Simulation summary

formula & space group & system & functional & remark & result & experiment \\
\hline
(10$\bar{1}$0)-oriented Au$_2$Cu$_3$In surface & P$\bar{6}$2m, No. 189 & 8.5 Å thick & HSE & - & calculated VBM–CBM gap 0.0 eV & - \\
YScPt$_2$ & Fm$\bar{3}$m, No. 225 & Hf$_{\mathrm{Sc}}$ center, substitution level 1/8 & r²SCAN & - & DOS near E$_F$ (about ±0.4 eV) 0.563 states/eV per atom & - \\
InAl$_2$As$_3$ & P1, No. 1 & Al$_{\mathrm{In}}^{0}$ center (site 2 of 2), 24-atom supercell, elemental reference states & GGA-PBEsol & - & formation enthalpy -0.5 eV & - \\
hexagonal BaTiO$_3$ & P6$_3$/mmc, No. 194 & Ru$_{\mathrm{Ti}}$ center (site 1 of 2), substitution level 1/6 & N12-SX & - & calculated HOMO-LUMO energy gap ΔE$_{HL}$ 1.120 eV; total magnetization of the cell 2 μB; largest on-site spin moment 1.500 μB & - \\
Sn2Ge3 & Cm & Si substituting for Sn (next to 3 Ge and 1 Sn), 1 in 12 & r2SCAN+rVV10 & - & DOS near E$_F$ (about ±0.4 eV) 0.064 states/eV per atom & - \\
hexagonal Lu$_2$O$_3$ & - & - & HSE06+BSE & - & n at 589 nm including e–h interaction 2.126 & Lu2O3 (Ia-3): refractive index = 1.91 (polycrystal, at 1060 nm, prism method) \\
MnCo$_2$Ge & Fm$\bar{3}$m, No. 225 & - & MVS & - & DOS near E$_F$ (about ±0.4 eV) 0.543 states/eV per atom; spin polarization near E$_F$ -1.62 %; largest on-site spin moment 3.317 μB & ordered moment = 3.61 μB (for Mn, spin moment, neutron scattering) \\
(110)-oriented NaAg$_2$Cl$_3$ surface & I4/mmm, No. 139 & 11.0 Å thick & r2SCAN-L & doubtful: it includes the strain energy of another functional's geometry & surface energy σ 0.2 J/m² & - \\
(11$\bar{2}$0)-oriented MgCdZn$_3$Te$_5$ surface & R3m, No. 160 & 4.4 Å thick & vdW-DF2 & doubtful: it includes the strain energy of another functional's geometry & surface energy σ 0.2 J/m² & - \\
Mg$_2$ZrRh$_4$Ge & P4/mmm, No. 123 & Nb$_{\mathrm{Zr}}$ center, substitution level 1/4 & PET-OMat-S (machine-learned potential) & - & substitution energy E$_{sub}$ 1.3 eV & - \\
SrPdAg$_4$ & F$\bar{4}$3m, No. 216 & Y$_{\mathrm{Sr}}$ center, substitution level 1/4 & TPSS & doubtful: the average over energy may be far from the value at the Fermi level itself, and can even change the other way & DOS near E$_F$ (about ±0.4 eV) 0.341 states/eV per atom & - \\
Sc$_2$AsTe & P6$_3$/mmc, No. 194 & - & GGA-PBEsol & - & DOS near E$_F$ (about ±0.4 eV) 0.452 states/eV per atom & - \\
FeTi2O5 & P-1 & - & r²SCAN & - & calculated HOMO-LUMO energy gap ΔE$_{HL}$ 0.454 eV & - \\
ε-TiO & - & La$_{\mathrm{Ti}}$ center (6-fold site), substitution level 1/18 & HSE & - & DOS near E$_F$ (about ±0.4 eV) 0.098 states/eV per atom & - \\
ordered In$_{0.5}$Ga$_{0.5}$P & R$\bar{3}$m, No. 166 & - & HISS+SOC & - & calculated direct band gap 0.894 eV & In0.5Ga0.5P (alloy, F-43m): band gap = 1.98 eV \\
(101)-oriented AuIn$_8$ surface & I4/mmm, No. 139 & 8.2 Å thick & HSE & doubtful & DOS near E$_F$ (about ±0.2 eV) 0.297 states/eV per atom & - \\